Calculated properties

compound & space group & system & method & remark & result & measured \\
\hline
MoRu2Si & P4/mmm & - & r2SCAN & - & incompressibility 295 GPa & - \\
LaCuSnS$_3$ & P2$_1$/m & +1% (001) biaxial strain & PBEsol & - & computed min. direct gap 1.541 eV & - \\
kesterite Cu$_2$NiGeS$_4$ & - & - & PBEsol & - & minimum optical phonon frequency ω$_{min}$ at the Γ point (imaginary modes negative) 89.39 cm^-1 & - \\
magnesium telluride & P4$_2$/mnm & - & PBEsol & - & mean atomic volume 34.8 Å³ per atom & MgTe (P63mc): volume = 32.42 Å³/atom (diffraction) \\
CuLi & Pm-3m & - & BEEF-vdW & - & mean atomic volume 13.2 Å³ per atom & - \\
Ti$_3$TeSe & Cmcm & - & r2SCAN+D3(BJ) & - & mean atomic volume 20.3 Å³ per atom & - \\
Hf3VP4 & P3m1 & - & HSE06 & doubtful & maximum local spin moment 2.145 μ_B & - \\
Hf$_5$BN$_4$ & I4/m & - & AM05 & - & ΔH$_f$ -1.67 eV atom⁻¹ & - \\
VPd$_2$Cu & P4/mmm & - & SevenNet-l3i5 (machine-learned potential) & - & incompressibility 138 GPa & - \\
Sr2Ca2Mg2P2BiSb & Cm & - & HSE06 & - & direction-averaged hole mass m$_h$ (harmonic mean) 0.385 m_0; G$_H$ 26.39 GPa; Young's modulus E in the Hill approximation 65.22 GPa; ω$_{max}$(Γ) of the simulation cell 303.1 cm^-1; SrCaMgPSb–SrCaMgPBi mixing energy (Cmc21 endmembers as reference) 0.745 meV per atom; Poisson's ratio from the Hill-averaged bulk and shear moduli 0.236 & - \\
KLaSe$_2$ & P6$_3$/mmc & - & HSE06 & - & computed min. direct gap 3.402 eV; direction-averaged hole mass m$_h$ (harmonic mean) 1.055 m_0 & - \\
TaNb$_3$TiN$_5$ & P3m1 & - & TM & - & ΔH$_f$ -1.33 eV atom⁻¹ & - \\
Au$_5$Sn & P-1 & - & PBEsol & - & density 17.02 g/cm^3; avg. NN distance r$_{NN}$ 2.901 Å; mean separation ⟨d⟩ between tin and its 12 closest neighbors 2.950 Å & Au5Sn (ζ', hcp, R32): density = 17.08 g/cm³ \\
Cd$_2$Hg$_2$ZnS$_5$ & Cm & - & r2SCAN+SOC & - & mean atomic volume 24.2 Å³ per atom & - \\
Hf2NiAg & Fm-3m & - & HSE06 & doubtful: it includes the strain energy of another functional's geometry & ΔH$_f$ 0.01 eV atom⁻¹ & - \\
potassium hexachlorotitanate & P-3m1 & - & HSE06 & - & computed band gap 3.36 eV & - \\
Hg$_2$Zn$_3$S$_3$Te$_2$ & Cm & - & PET-OMat-S (machine-learned potential) & - & ΔH$_f$ -0.42 eV atom⁻¹ & - \\
RuRh$_2$Ga$_3$ & P4/mmm & - & PBEsol & - & in-plane ρλ product 15.23 10⁻¹⁶ Ω m²; ρλ figure of merit for c-axis transport 17.08 10⁻¹⁶ Ω m²; Poisson's ratio from the Hill-averaged bulk and shear moduli 0.310; aggregate compressional wave velocity V$_P$ 5.681 km s⁻¹; polycrystalline transverse sound velocity 2.983 km s⁻¹; θ$_D$ from the mean sound velocity 418.5 K & - \\
ZnAlAsS & R3m & -2.4% (0001) biaxial strain & PBEsol & - & mean atomic volume 20.3 Å³ per atom & - \\
MgHg$_2$Zn$_3$Te$_6$ & P3m1 & - & PBEsol & - & direction-averaged hole mass m$_h$ (harmonic mean) 0.119 m_0; G$_H$ 16.58 GPa; Young's modulus E in the Hill approximation 44.16 GPa; elastic stiffness coefficient c$_{11}$ 66.38 GPa; elastic stiffness coefficient c$_{12}$ 34.03 GPa & - \\
SrBaMgPAs & Cmc21 & - & AK13 & - & conduction-band effective mass 0.59 m_0 & - \\
BaScSiF & P4/nmm & - & HSE06 & without LO-TO splitting & highest phonon wavenumber at q = 0 (without LO–TO splitting) 320 cm^-1 & - \\
Li$_3$AgGe$_2$O$_6$ & P2$_1$ & - & r2SCAN & - & conduction-band effective mass 0.45 m_0 & - \\
MgCdS2 & R-3m & - & PBEsol & doubtful & cell parameter along the c axis 21.41 Å; Cd-site bond length averaged over the 2 nearest neighbours 2.309 Å & - \\